DFT results

1. Co₂WTiNaAs₃ (P3m1), temperature: 300: Boltzmann equation in PET-MAD, on a structure that the potential relaxed and DFT didn't ratio of coherences' conductivity κ_C to total lattice thermal conductivity at 300 K (Boltzmann equation, machine-learned force field) 1.47 %, relative contribution of four-phonon processes to the scattering of heat-carrying modes at 300 K, from the Boltzmann transport equation with a machine-learned potential 4.7 %, phonon mean-free-path at a normalised accumulated thermal conductivity of 0.5 at 300 K (Peierls–Boltzmann equation, ML interatomic potential) 34.1 nm, a-axis lattice thermal conductivity at 300 K (BTE, machine-learned potential) 9.88 W/m·K, phononic thermal conductivity κ_ph parallel to the crystallographic b axis at 300 K from the BTE with a machine learning potential (MLP) 9.88 W/m·K, phonon thermal conductivity along the c axis at 300 K from the BTE with an ML potential 1.13 W/m·K
2. TlPbCuSiO4 (P-1), temperature: 300: Boltzmann equation in PET-MAD, on a structure that the potential relaxed and DFT didn't ratio of coherences' conductivity κ_C to total lattice thermal conductivity at 300 K (Boltzmann equation, machine-learned force field) 43.10 %, relative contribution of four-phonon processes to the scattering of heat-carrying modes at 300 K, from the Boltzmann transport equation with a machine-learned potential 17.1 %, phonon mean-free-path at a normalised accumulated thermal conductivity of 0.5 at 300 K (Peierls–Boltzmann equation, ML interatomic potential) 7.8 nm, a-axis lattice thermal conductivity at 300 K (BTE, machine-learned potential) 0.61 W/m·K, phononic thermal conductivity κ_ph parallel to the crystallographic b axis at 300 K from the BTE with a machine learning potential (MLP) 0.55 W/m·K, phonon thermal conductivity along the c axis at 300 K from the BTE with an ML potential 0.42 W/m·K
3. NbRhO₄ (I4₁md), temperature: 300: Boltzmann equation in PET-MAD, on a structure that the potential relaxed and DFT didn't ratio of coherences' conductivity κ_C to total lattice thermal conductivity at 300 K (Boltzmann equation, machine-learned force field) 6.37 %, relative contribution of four-phonon processes to the scattering of heat-carrying modes at 300 K, from the Boltzmann transport equation with a machine-learned potential 8.8 %, phonon mean-free-path at a normalised accumulated thermal conductivity of 0.5 at 300 K (Peierls–Boltzmann equation, ML interatomic potential) 32.9 nm, a-axis lattice thermal conductivity at 300 K (BTE, machine-learned potential) 8.61 W/m·K, phononic thermal conductivity κ_ph parallel to the crystallographic b axis at 300 K from the BTE with a machine learning potential (MLP) 8.61 W/m·K, phonon thermal conductivity along the c axis at 300 K from the BTE with an ML potential 9.99 W/m·K
4. HfYCON₃ (P3̄m1), temperature: 300: Boltzmann equation in PET-MAD, on a structure that the potential relaxed and DFT didn't ratio of coherences' conductivity κ_C to total lattice thermal conductivity at 300 K (Boltzmann equation, machine-learned force field) 8.19 %, relative contribution of four-phonon processes to the scattering of heat-carrying modes at 300 K, from the Boltzmann transport equation with a machine-learned potential 16.1 %, phonon mean-free-path at a normalised accumulated thermal conductivity of 0.5 at 300 K (Peierls–Boltzmann equation, ML interatomic potential) 16.2 nm, a-axis lattice thermal conductivity at 300 K (BTE, machine-learned potential) 5.32 W/m·K, phononic thermal conductivity κ_ph parallel to the crystallographic b axis at 300 K from the BTE with a machine learning potential (MLP) 5.32 W/m·K, phonon thermal conductivity along the c axis at 300 K from the BTE with an ML potential 2.48 W/m·K
5. Hf₂Ni₃LaCsTe₆ (P31m), temperature: 300: Boltzmann equation in PET-MAD, on a structure that the potential relaxed and DFT didn't ratio of coherences' conductivity κ_C to total lattice thermal conductivity at 300 K (Boltzmann equation, machine-learned force field) 19.43 %, relative contribution of four-phonon processes to the scattering of heat-carrying modes at 300 K, from the Boltzmann transport equation with a machine-learned potential 7.4 %, phonon mean-free-path at a normalised accumulated thermal conductivity of 0.5 at 300 K (Peierls–Boltzmann equation, ML interatomic potential) 6.0 nm, a-axis lattice thermal conductivity at 300 K (BTE, machine-learned potential) 0.77 W/m·K, phononic thermal conductivity κ_ph parallel to the crystallographic b axis at 300 K from the BTE with a machine learning potential (MLP) 0.77 W/m·K, phonon thermal conductivity along the c axis at 300 K from the BTE with an ML potential 0.08 W/m·K
6. HgAg₂SiTe₄ (I4̄2m), temperature: 300: Boltzmann equation in PET-MAD, on a structure that the potential relaxed and DFT didn't ratio of coherences' conductivity κ_C to total lattice thermal conductivity at 300 K (Boltzmann equation, machine-learned force field) 9.34 %, relative contribution of four-phonon processes to the scattering of heat-carrying modes at 300 K, from the Boltzmann transport equation with a machine-learned potential 28.3 %, phonon mean-free-path at a normalised accumulated thermal conductivity of 0.5 at 300 K (Peierls–Boltzmann equation, ML interatomic potential) 68.1 nm, a-axis lattice thermal conductivity at 300 K (BTE, machine-learned potential) 0.82 W/m·K, phononic thermal conductivity κ_ph parallel to the crystallographic b axis at 300 K from the BTE with a machine learning potential (MLP) 0.82 W/m·K, phonon thermal conductivity along the c axis at 300 K from the BTE with an ML potential 0.91 W/m·K
7. CuBeO2 (P42/mmc), temperature: 300: Boltzmann equation in PET-MAD, on a structure that the potential relaxed and DFT didn't ratio of coherences' conductivity κ_C to total lattice thermal conductivity at 300 K (Boltzmann equation, machine-learned force field) 0.81 %, relative contribution of four-phonon processes to the scattering of heat-carrying modes at 300 K, from the Boltzmann transport equation with a machine-learned potential 5.4 %, phonon mean-free-path at a normalised accumulated thermal conductivity of 0.5 at 300 K (Peierls–Boltzmann equation, ML interatomic potential) 80.2 nm, a-axis lattice thermal conductivity at 300 K (BTE, machine-learned potential) 56.01 W/m·K, phononic thermal conductivity κ_ph parallel to the crystallographic b axis at 300 K from the BTE with a machine learning potential (MLP) 56.01 W/m·K, phonon thermal conductivity along the c axis at 300 K from the BTE with an ML potential 38.07 W/m·K
8. Zn₄SbPI₂ (I4̄2m), temperature: 300: Boltzmann equation in PET-MAD, on a structure that the potential relaxed and DFT didn't ratio of coherences' conductivity κ_C to total lattice thermal conductivity at 300 K (Boltzmann equation, machine-learned force field) 9.35 %, relative contribution of four-phonon processes to the scattering of heat-carrying modes at 300 K, from the Boltzmann transport equation with a machine-learned potential 16.1 %, phonon mean-free-path at a normalised accumulated thermal conductivity of 0.5 at 300 K (Peierls–Boltzmann equation, ML interatomic potential) 16.4 nm, a-axis lattice thermal conductivity at 300 K (BTE, machine-learned potential) 1.74 W/m·K, phononic thermal conductivity κ_ph parallel to the crystallographic b axis at 300 K from the BTE with a machine learning potential (MLP) 1.74 W/m·K, phonon thermal conductivity along the c axis at 300 K from the BTE with an ML potential 1.01 W/m·K
9. RhCuO₂ (R3̄m), temperature: 300: Boltzmann equation in PET-MAD, on a structure that the potential relaxed and DFT didn't ratio of coherences' conductivity κ_C to total lattice thermal conductivity at 300 K (Boltzmann equation, machine-learned force field) 0.24 %, relative contribution of four-phonon processes to the scattering of heat-carrying modes at 300 K, from the Boltzmann transport equation with a machine-learned potential 22.3 %, phonon mean-free-path at a normalised accumulated thermal conductivity of 0.5 at 300 K (Peierls–Boltzmann equation, ML interatomic potential) 54.2 nm, a-axis lattice thermal conductivity at 300 K (BTE, machine-learned potential) 47.30 W/m·K, phononic thermal conductivity κ_ph parallel to the crystallographic b axis at 300 K from the BTE with a machine learning potential (MLP) 47.30 W/m·K, phonon thermal conductivity along the c axis at 300 K from the BTE with an ML potential 49.77 W/m·K
10. Al₂O₃ (R3̄c), temperature: 300: Boltzmann equation in PET-MAD, on a structure that the potential relaxed and DFT didn't ratio of coherences' conductivity κ_C to total lattice thermal conductivity at 300 K (Boltzmann equation, machine-learned force field) 2.32 %, relative contribution of four-phonon processes to the scattering of heat-carrying modes at 300 K, from the Boltzmann transport equation with a machine-learned potential 3.9 %, phonon mean-free-path at a normalised accumulated thermal conductivity of 0.5 at 300 K (Peierls–Boltzmann equation, ML interatomic potential) 38.6 nm, a-axis lattice thermal conductivity at 300 K (BTE, machine-learned potential) 29.85 W/m·K, phononic thermal conductivity κ_ph parallel to the crystallographic b axis at 300 K from the BTE with a machine learning potential (MLP) 29.85 W/m·K, phonon thermal conductivity along the c axis at 300 K from the BTE with an ML potential 33.62 W/m·K; vs measured: thermal conductivity = 0.3 W/(cm K), or 30 W/(m K) (corundum, in the basal plane, 298 K), thermal conductivity = 35 W/(m K) (α (sapphire), single crystal, along c)
11. BeMg₂S₃ (Imm2), temperature: 300: Boltzmann equation in PET-MAD, on a structure that the potential relaxed and DFT didn't ratio of coherences' conductivity κ_C to total lattice thermal conductivity at 300 K (Boltzmann equation, machine-learned force field) 0.58 %, relative contribution of four-phonon processes to the scattering of heat-carrying modes at 300 K, from the Boltzmann transport equation with a machine-learned potential 6.8 %, phonon mean-free-path at a normalised accumulated thermal conductivity of 0.5 at 300 K (Peierls–Boltzmann equation, ML interatomic potential) 66.9 nm, a-axis lattice thermal conductivity at 300 K (BTE, machine-learned potential) 24.90 W/m·K, phononic thermal conductivity κ_ph parallel to the crystallographic b axis at 300 K from the BTE with a machine learning potential (MLP) 24.80 W/m·K, phonon thermal conductivity along the c axis at 300 K from the BTE with an ML potential 24.68 W/m·K
12. AlGaCs₄Sb₄ (Pnma), temperature: 300: Boltzmann equation in PET-MAD, on a structure that the potential relaxed and DFT didn't ratio of coherences' conductivity κ_C to total lattice thermal conductivity at 300 K (Boltzmann equation, machine-learned force field) 30.54 %, relative contribution of four-phonon processes to the scattering of heat-carrying modes at 300 K, from the Boltzmann transport equation with a machine-learned potential 20.6 %, phonon mean-free-path at a normalised accumulated thermal conductivity of 0.5 at 300 K (Peierls–Boltzmann equation, ML interatomic potential) 9.3 nm, a-axis lattice thermal conductivity at 300 K (BTE, machine-learned potential) 0.23 W/m·K, phononic thermal conductivity κ_ph parallel to the crystallographic b axis at 300 K from the BTE with a machine learning potential (MLP) 0.27 W/m·K, phonon thermal conductivity along the c axis at 300 K from the BTE with an ML potential 0.31 W/m·K
13. Mg₄LiBN₄ (P4/mmm), temperature: 300, grain: 20: Boltzmann equation in PET-MAD, on a structure that the potential relaxed and DFT didn't ratio of coherences' conductivity κ_C to total lattice thermal conductivity at 300 K (Boltzmann equation, machine-learned force field) 1.07 %, relative contribution of four-phonon processes to the scattering of heat-carrying modes at 300 K, from the Boltzmann transport equation with a machine-learned potential 7.1 %, phonon mean-free-path at a normalised accumulated thermal conductivity of 0.5 at 300 K (Peierls–Boltzmann equation, ML interatomic potential) 91.8 nm, a-axis lattice thermal conductivity at 300 K (BTE, machine-learned potential) 34.52 W/m·K, phononic thermal conductivity κ_ph parallel to the crystallographic b axis at 300 K from the BTE with a machine learning potential (MLP) 34.52 W/m·K, phonon thermal conductivity along the c axis at 300 K from the BTE with an ML potential 20.28 W/m·K
14. Tb₂GeO₅ (C2/c), temperature: 300: Boltzmann equation in PET-OMat, on a structure that the potential relaxed and DFT didn't ratio of coherences' conductivity κ_C to total lattice thermal conductivity at 300 K (Boltzmann equation, machine-learned force field) 18.85 %, relative contribution of four-phonon processes to the scattering of heat-carrying modes at 300 K, from the Boltzmann transport equation with a machine-learned potential 8.7 %, phonon mean-free-path at a normalised accumulated thermal conductivity of 0.5 at 300 K (Peierls–Boltzmann equation, ML interatomic potential) 15.3 nm, a-axis lattice thermal conductivity at 300 K (BTE, machine-learned potential) 1.92 W/m·K, phononic thermal conductivity κ_ph parallel to the crystallographic b axis at 300 K from the BTE with a machine learning potential (MLP) 2.24 W/m·K, phonon thermal conductivity along the c axis at 300 K from the BTE with an ML potential 1.98 W/m·K
15. VNa₃OS₃ (Cmc2₁), temperature: 300: Boltzmann equation in PET-MAD, on a structure that the potential relaxed and DFT didn't ratio of coherences' conductivity κ_C to total lattice thermal conductivity at 300 K (Boltzmann equation, machine-learned force field) 23.42 %, relative contribution of four-phonon processes to the scattering of heat-carrying modes at 300 K, from the Boltzmann transport equation with a machine-learned potential 21.5 %, phonon mean-free-path at a normalised accumulated thermal conductivity of 0.5 at 300 K (Peierls–Boltzmann equation, ML interatomic potential) 7.9 nm, a-axis lattice thermal conductivity at 300 K (BTE, machine-learned potential) 1.07 W/m·K, phononic thermal conductivity κ_ph parallel to the crystallographic b axis at 300 K from the BTE with a machine learning potential (MLP) 0.89 W/m·K, phonon thermal conductivity along the c axis at 300 K from the BTE with an ML potential 1.41 W/m·K
16. Al₄ZnAs₄Se (R3m), temperature: 300: Boltzmann equation in PET-MAD, on a structure that the potential relaxed and DFT didn't ratio of coherences' conductivity κ_C to total lattice thermal conductivity at 300 K (Boltzmann equation, machine-learned force field) 0.61 %, relative contribution of four-phonon processes to the scattering of heat-carrying modes at 300 K, from the Boltzmann transport equation with a machine-learned potential 11.7 %, phonon mean-free-path at a normalised accumulated thermal conductivity of 0.5 at 300 K (Peierls–Boltzmann equation, ML interatomic potential) 129.2 nm, a-axis lattice thermal conductivity at 300 K (BTE, machine-learned potential) 27.59 W/m·K, phononic thermal conductivity κ_ph parallel to the crystallographic b axis at 300 K from the BTE with a machine learning potential (MLP) 27.59 W/m·K, phonon thermal conductivity along the c axis at 300 K from the BTE with an ML potential 16.02 W/m·K
17. SnCs₂Te₃ (P1̄), temperature: 300: Boltzmann equation in PET-MAD, on a structure that the potential relaxed and DFT didn't ratio of coherences' conductivity κ_C to total lattice thermal conductivity at 300 K (Boltzmann equation, machine-learned force field) 32.80 %, relative contribution of four-phonon processes to the scattering of heat-carrying modes at 300 K, from the Boltzmann transport equation with a machine-learned potential 15.5 %, phonon mean-free-path at a normalised accumulated thermal conductivity of 0.5 at 300 K (Peierls–Boltzmann equation, ML interatomic potential) 4.9 nm, a-axis lattice thermal conductivity at 300 K (BTE, machine-learned potential) 0.33 W/m·K, phononic thermal conductivity κ_ph parallel to the crystallographic b axis at 300 K from the BTE with a machine learning potential (MLP) 0.24 W/m·K, phonon thermal conductivity along the c axis at 300 K from the BTE with an ML potential 0.26 W/m·K
18. rhombohedral LaAlO3 (R-3c), temperature: 300: Boltzmann equation in PET-MAD, on a structure that the potential relaxed and DFT didn't ratio of coherences' conductivity κ_C to total lattice thermal conductivity at 300 K (Boltzmann equation, machine-learned force field) 6.87 %, relative contribution of four-phonon processes to the scattering of heat-carrying modes at 300 K, from the Boltzmann transport equation with a machine-learned potential 6.3 %, phonon mean-free-path at a normalised accumulated thermal conductivity of 0.5 at 300 K (Peierls–Boltzmann equation, ML interatomic potential) 5.1 nm, a-axis lattice thermal conductivity at 300 K (BTE, machine-learned potential) 11.29 W/m·K, phononic thermal conductivity κ_ph parallel to the crystallographic b axis at 300 K from the BTE with a machine learning potential (MLP) 11.29 W/m·K, phonon thermal conductivity along the c axis at 300 K from the BTE with an ML potential 12.92 W/m·K; vs measured: thermal conductivity = 0.32 W/(cm K) (single crystal, substrate at superconducting YBCO bolometer operating temperature), thermal conductivity = 9 W/(m K) (295 K)
19. BeVF4 (Cmcm), temperature: 300: Boltzmann equation in PET-OMat, on a structure that the potential relaxed and DFT didn't ratio of coherences' conductivity κ_C to total lattice thermal conductivity at 300 K (Boltzmann equation, machine-learned force field) 3.00 %, relative contribution of four-phonon processes to the scattering of heat-carrying modes at 300 K, from the Boltzmann transport equation with a machine-learned potential 8.0 %, phonon mean-free-path at a normalised accumulated thermal conductivity of 0.5 at 300 K (Peierls–Boltzmann equation, ML interatomic potential) 28.6 nm, a-axis lattice thermal conductivity at 300 K (BTE, machine-learned potential) 9.87 W/m·K, phononic thermal conductivity κ_ph parallel to the crystallographic b axis at 300 K from the BTE with a machine learning potential (MLP) 7.03 W/m·K, phonon thermal conductivity along the c axis at 300 K from the BTE with an ML potential 8.37 W/m·K
20. VSrNaSiO₆ (F4̄3m), temperature: 300, grain: 20: Boltzmann equation in PET-MAD, on a structure that the potential relaxed and DFT didn't ratio of coherences' conductivity κ_C to total lattice thermal conductivity at 300 K (Boltzmann equation, machine-learned force field) 16.25 %, relative contribution of four-phonon processes to the scattering of heat-carrying modes at 300 K, from the Boltzmann transport equation with a machine-learned potential 13.1 %, phonon mean-free-path at a normalised accumulated thermal conductivity of 0.5 at 300 K (Peierls–Boltzmann equation, ML interatomic potential) 6.2 nm, a-axis lattice thermal conductivity at 300 K (BTE, machine-learned potential) 6.18 W/m·K, phononic thermal conductivity κ_ph parallel to the crystallographic b axis at 300 K from the BTE with a machine learning potential (MLP) 6.18 W/m·K, phonon thermal conductivity along the c axis at 300 K from the BTE with an ML potential 6.18 W/m·K
21. SnHfO₄ (Cmmm), temperature: 300: Boltzmann equation in PET-MAD, on a structure that the potential relaxed and DFT didn't ratio of coherences' conductivity κ_C to total lattice thermal conductivity at 300 K (Boltzmann equation, machine-learned force field) 0.68 %, relative contribution of four-phonon processes to the scattering of heat-carrying modes at 300 K, from the Boltzmann transport equation with a machine-learned potential 4.1 %, phonon mean-free-path at a normalised accumulated thermal conductivity of 0.5 at 300 K (Peierls–Boltzmann equation, ML interatomic potential) 68.6 nm, a-axis lattice thermal conductivity at 300 K (BTE, machine-learned potential) 24.59 W/m·K, phononic thermal conductivity κ_ph parallel to the crystallographic b axis at 300 K from the BTE with a machine learning potential (MLP) 26.53 W/m·K, phonon thermal conductivity along the c axis at 300 K from the BTE with an ML potential 44.56 W/m·K
22. GaCu₂Pb₃TlGeO₈ (P1̄), temperature: 300: Boltzmann equation in PET-MAD, on a structure that the potential relaxed and DFT didn't ratio of coherences' conductivity κ_C to total lattice thermal conductivity at 300 K (Boltzmann equation, machine-learned force field) 45.90 %, relative contribution of four-phonon processes to the scattering of heat-carrying modes at 300 K, from the Boltzmann transport equation with a machine-learned potential 18.2 %, phonon mean-free-path at a normalised accumulated thermal conductivity of 0.5 at 300 K (Peierls–Boltzmann equation, ML interatomic potential) 6.4 nm, a-axis lattice thermal conductivity at 300 K (BTE, machine-learned potential) 0.51 W/m·K, phononic thermal conductivity κ_ph parallel to the crystallographic b axis at 300 K from the BTE with a machine learning potential (MLP) 0.51 W/m·K, phonon thermal conductivity along the c axis at 300 K from the BTE with an ML potential 0.39 W/m·K
23. CsNaV2Si4O12 (C2/m), temperature: 300: Boltzmann equation in PET-OMat, on a structure that the potential relaxed and DFT didn't ratio of coherences' conductivity κ_C to total lattice thermal conductivity at 300 K (Boltzmann equation, machine-learned force field) 4.78 %, relative contribution of four-phonon processes to the scattering of heat-carrying modes at 300 K, from the Boltzmann transport equation with a machine-learned potential 4.6 %, phonon mean-free-path at a normalised accumulated thermal conductivity of 0.5 at 300 K (Peierls–Boltzmann equation, ML interatomic potential) 19.6 nm, a-axis lattice thermal conductivity at 300 K (BTE, machine-learned potential) 15.55 W/m·K, phononic thermal conductivity κ_ph parallel to the crystallographic b axis at 300 K from the BTE with a machine learning potential (MLP) 14.92 W/m·K, phonon thermal conductivity along the c axis at 300 K from the BTE with an ML potential 1.62 W/m·K
24. CrNa₂O₄ (Fd3̄m), temperature: 300: Boltzmann equation in PET-MAD, on a structure that the potential relaxed and DFT didn't ratio of coherences' conductivity κ_C to total lattice thermal conductivity at 300 K (Boltzmann equation, machine-learned force field) 18.92 %, relative contribution of four-phonon processes to the scattering of heat-carrying modes at 300 K, from the Boltzmann transport equation with a machine-learned potential 16.6 %, phonon mean-free-path at a normalised accumulated thermal conductivity of 0.5 at 300 K (Peierls–Boltzmann equation, ML interatomic potential) 7.1 nm, a-axis lattice thermal conductivity at 300 K (BTE, machine-learned potential) 2.24 W/m·K, phononic thermal conductivity κ_ph parallel to the crystallographic b axis at 300 K from the BTE with a machine learning potential (MLP) 2.24 W/m·K, phonon thermal conductivity along the c axis at 300 K from the BTE with an ML potential 2.24 W/m·K